Within DFT-PBE, the (111) surface of cuprite dicopper oxide (7.3-Å-thick slab) is found to have an ionization potential (IP) of 4.9 eV. As measured, it has an ionisation energy of 5.78 eV ((111) face, 90 K, 6 eV laser photoemission).
Within PET-MAD-S 1.6 (machine-learned potential), wurtzite GaN (P63mc) is found to have an average volume per atom of 11 Å^3/atom. When it is measured, the volume is 11.52 Å³/atom (diffraction).
Within DFT-PBEsol, Al4CdPt (R-3m, No. 166) is found to have a density of states within about 0.2 eV of the Fermi energy of 0.314 states/eV per atom.
Within DFT-PBEsol, MnFe3Ni4 (I4/mmm) is found to have a density of states within about 0.4 eV of the Fermi energy of 1.014 states/eV per atom, a degree of spin polarisation around EF of -18.19 % and a largest atomic spin magnetic moment of 2.745 μB.
The (100) surface of silicon dioxide (P21, No. 4) (8.7-Å-thick slab) was studied in RPBE, where its EA equals 2.7 eV. Measurements on SiO2 (amorphous) find an electron affinity of 0.9 eV (300 K, approximate).
Within DFT-PBE, a 2D sheet of NbSSe (+1% in-plane biaxial strain) is found to have a lattice parameter along the a axis of 3.445 Å and a thickness t measured between outermost atomic centres of 3.207 Å.
A Co dopant on a vanadium site (Co_V) in NbS4V (P-6m2, No. 187) (1 of 4 replaced) was studied in DFT-PBEsol, where its density of states within about 0.4 eV of the Fermi energy equals 0.571 states/eV per atom.
Within AM05, the (100) surface of TaNb (Cmmm) (9.8 Å film) is found to have a vacuum work function of 3.0 eV.
rhodium aluminide (R-3m, No. 166) was studied in DFT-PBE, where its unscreened plasma energy averaged over polarisation directions equals 4.836 eV, its intraband plasma energy for polarisation parallel to the basal plane equals 4.832 eV, its Drude plasma frequency for light polarized along c equals 4.844 eV, its direction-averaged resistivity scaling figure of merit (ρ0λ) equals 17.12 10⁻¹⁶ Ω m², its ab-plane ρ × λ equals 17.10 10⁻¹⁶ Ω m² and its c-axis resistivity–mean free path product equals 17.15 10⁻¹⁶ Ω m².
Neutral Zr on the Ti site (ZrTi) in N3Ti2Zr (P-3m1, No. 164) (24-atom cell, chemical potentials of the pure elements) was studied in DFT-PBE, where its defect formation energy equals 0.2 eV.
A 2D sheet of γ-gallium(II) selenide (2 monolayers) was studied in r²SCAN+D3(BJ), where its energy of cleavage equals 0.3 J/m^2.
A (10-10) film of ZnTe (about 11 Å thick, with Se for the outermost Te) was studied in DFT-PBE, where its EA equals 3.8 eV.